With r2SCAN with independent particles and HSE06's gap, where absorption reaches 1 per μm, we obtain for Cs2NaGaP2 (Ibam) (gap: HSE06, wavelength: 589, thickness: 500) (remark: by direct transitions alone, 0.22 eV above the indirect gap) a photon energy at which absorption reaches 1 per μm of 2.37 eV. With r2SCAN meta-GGA, we obtain for BaCaH$_6$Rh$_2$ (P4mm) a resistivity at 300 K of a square wire 8 nm wide in r2SCAN of 5.0 μΩ cm. With HSE06 hybrid DFT, we obtain for CrVO4-type GaO$_4$P (Cmcm) a net magnetic moment of 0.0 μB/atom. Calculations on Nd2TiN2S2 (I4/mmm) with r2SCAN meta-GGA (remark: 4f moments left out) yield a net magnetic moment of 0.0 μB/atom. Calculations on LiC$_2$H (P2$_1$/m) with r2SCAN meta-GGA yield an electronic permittivity of 2.56. With r2SCAN+rVV10, we obtain for ClINbS$_2$ (C2/m) a formation energy of -0.9 eV/atom. With r2SCAN meta-GGA, we obtain for Ca$_3$O$_{12}$Te$_2$Zn$_3$ garnet a volume of 12 Å³/atom. Measurements on it find a volume of 12.60 Å³/atom (diffraction). Calculations on Na2O2 (Cmce) with r2SCAN meta-GGA yield an electronic permittivity of 2.32.